| Formula | Symmetry | Case | measured | Functional | Remark | Result |
|---|---|---|---|---|---|---|
| ScMgSe2I | I-4m2, no. 119 | - | - | PET-OMAD-S (machine-learned potential) | - | K0 42 GPa |
| Sr2BaP2O8 | R-3m, no. 166 | +4.5% biaxial (0001) strain at constant perpendicular cell length | - | GGA-PBE | - | average nearest-neighbor distance ⟨dNN⟩ 1.800 Å; minimum first-shell distance around P 1.560 Å; maximum distance from P to its first-shell neighbors 1.573 Å |
| MgCdZn2O4 | P4mm | - | - | PBE+D3 | - | volume 11 Å^3/atom |
| Zn3Cd2Se2Te3 | Cm, no. 8 | - | - | GGA-PBE | - | mh* (harmonic average over directions) 0.159 m₀ |
| wurtzite MgTe | - | uniaxially strained by +3% along [1-100], zero transverse strain | - | GGA-PBEsol | without LO-TO splitting | highest optical phonon frequency at Γ 251 cm^-1 |
| SnGe3S4 | Pm | - | Ge0.75Sn0.25S (Pnma): smallest direct gap 1.43 eV (nanostructure, diffuse reflectance) | LAK | - | calculated lowest direct band-gap energy E_dir 1.609 eV |
| Zr9WMn3Ni | P63/mmc | - | - | GGA-PBE | - | volume 19 Å^3/atom |
| Pb3C2Ge | P3m1 | at 3 GPa | - | LDA | - | relative volume variation -4.483 % |
| 2H-SiC | - | +0.75% shear deformation between [1-100] and [0001] | - | GGA-PBEsol | - | average nearest-neighbor distance ⟨dNN⟩ 1.883 Å; minimum first-shell distance around Si 1.882 Å; maximum distance from Si to its first-shell neighbors 1.898 Å |
| CO2 | P6222 | at 3 GPa | - | GW (G₀W₀@PBE) | - | calculated lowest direct band-gap energy E_dir 9.459 eV |
| K2Sn2Se5 | C2/c | - | - | PBE0@PBE | - | calculated lowest direct band-gap energy E_dir 2.502 eV |
| HfSSe | - | 2D slab, in-plane εxx = εyy = -1% | - | GGA-PBEsol | without LO-TO splitting | highest optical phonon frequency at Γ 316 cm^-1 |
| ScLiF4 | R-3m, no. 166 | +4.5% shear deformation between [0001] and [1-100] | - | GGA-PBE | doubtful | mh* (harmonic average over directions) 2.310 m₀ |
| GaInS2 | - | 2D slab, in-plane εxx = εyy = -0.5% | - | GGA-PBEsol | doubtful | VBM depth below vacuum 6.6 eV |
| ZrSeTe | - | 2D slab | - | GGA-PBE | doubtful | VBM depth below vacuum 5.7 eV |
| LaSbTe | P4/nmm, no. 129 | (110) plane strained biaxially by +1.6% | - | PET-OMat-S (machine-learned potential) | - | energy difference ΔE with respect to the unstrained lattice 5.422 meV atom⁻¹; half-trace of the in-plane stress tensor (compression negative) 1.666 GPa |